| Crystal | Space group | Functional | Remark | Result | experimental value |
|---|---|---|---|---|---|
| FeB-type MnB | Pnma | r2SCAN meta-GGA | - | formation enthalpy -0.5 eV per atom | formation enthalpy = -75.31 kJ/mol (298 K) |
| Ce2O3 | P-3m1 | B3LYP | in its own antiferromagnetic order | net spin moment 0.0 Bohr magnetons per atom | - |
| beta-Na2S2 | - | B3LYP | - | formation enthalpy -1.0 eV per atom | formation enthalpy = -398 kJ/mol (powder, 298.15 K, experimental value quoted from the National Bureau of Standards tables) |
| 1T-VCl2 | - | MS2 | - | a-axis lattice constant 3.565 Å; c lattice constant 6.326 Å | a = 3.601, c = 5.835 Å (CdI2 type) |